Simulation summary

WC predicts that Mg2SnSiN4 (Pm) (2 + 2 superlattice) (remark: doubtful: it includes the strain energy of another functional's geometry) has an energy of formation of -0.8 eV per atom. r2SCAN+D3(BJ) predicts that a two-dimensional (2D) nanosheet of nickel(II) telluride (remark: doubtful) has a work function of 4.7 eV. HSE06 gives nickel disilicide (No. 225) a density of states within about 0.4 eV of the Fermi level of 0.236 states/eV per atom, a shear modulus (Hill average) of 52.99 GPa, a Young's modulus (Hill average) of 143.2 GPa, an elastic constant C11 of 195.5 GPa, an elastic constant C12 of 142.4 GPa and an elastic constant C44 of 83.86 GPa. PBEsol predicts that Hf2Ga (No. 140) has a volume of 19 Å³ per atom. In experiments on it, the volume is 19.74 Å³/atom (diffraction). HSE06 predicts that Nb2Ta2Co6AgIr (No. 160) (m/n superlattice, m = 1, n = 1) has a computed band gap of 0.0 eV. r2SCAN gives WV4Al (F-43m) an energy of formation of 0.0 eV per atom. PBEsol gives TiNbMoCu (No. 47) (m/n superlattice, m = 2, n = 2) a density of states within about 0.4 eV of the Fermi level of 0.861 states/eV per atom. PBEsol gives Ni6MnBi (No. 225) (m/n superlattice, m = 1, n = 1) an energy of formation of 0.1 eV per atom. PBEsol predicts that NbW3 (No. 71) has an energy of formation of -0.1 eV per atom. optB88-vdW gives HfZrB4 (P6/mmm) (1 + 1 superlattice) an elastic constant C33 of 436.8 GPa, an elastic constant C44 of 249.1 GPa, a Poisson's ratio (Hill average) of 0.141, a longitudinal speed of sound in a polycrystal of 8.045 km/s, a transverse speed of sound in a polycrystal of 5.201 km/s and an elastic Debye temperature of 785.0 K. PET-OMat-S (machine-learned potential) gives ordered CoAlSi0.5Ge0.5 (No. 99) (m/n superlattice, m = 1, n = 1) a volume of 14 Å³ per atom. r2SCAN predicts that MoNi (Pmma) has an energy of formation of 0.0 eV per atom. r2SCAN gives BaSr2SnO (No. 123) a volume of 29 Å³ per atom. r2SCAN+rVV10 gives a two-dimensional (2D) nanosheet of PbZnSe2 (bilayer, 0° twist, Se atop Se) a density of states within about 0.2 eV of the Fermi level of 0.358 states/eV per atom and a binding energy of the two layers of 0.482 J/m². PBEsol predicts that Ag2CuNi (Cmmm) (1 + 1 superlattice) has an energy of formation of 0.1 eV per atom. r2SCAN gives CeCoSiH (No. 129) a density of 6.665 g/cm³, a mean distance to the nearest neighbour of 2.312 Å, a lattice constant a of 3.880 Å, a lattice constant c of 7.551 Å and a mean distance from Si to its 4 nearest neighbours of 2.266 Å. Measurements on it find a = 3.955, c = 7.861 Å. PBEsol gives Hf2OsAl3 (P63/mmc) an energy of formation of -0.6 eV per atom. PET-OMat-S (machine-learned potential) gives ScAlTe2 (No. 164) (m/n superlattice, m = 4, n = 4) an energy of formation of -0.7 eV per atom. PBEsol+DMFT predicts that CrHfCN (No. 119) (m/n superlattice, m = 1, n = 1) has a computed band gap of 0.0 eV. SevenNet-l3i5 (machine-learned potential) predicts that GeZrO3 (No. 160) has an energy of formation of -2.4 eV per atom. vdW-DF3-opt1 predicts that Ni6SnSb (No. 225) (m/n superlattice, m = 1, n = 1) has a density of states within about 0.4 eV of the Fermi level of 0.625 states/eV per atom. r2SCAN gives Ag2CuNiIn4 (P-6m2) (2 + 2 superlattice) a volume of 19 Å³ per atom. rSCAN predicts that Sr2MgH6 (No. 164) (remark: doubtful) has a mean electron mass of 0.42 electron masses. r2SCAN predicts that La2FeIrPd2Sb4 (No. 11) (m/n superlattice, m = 2, n = 2) has a volume of 22 Å³ per atom.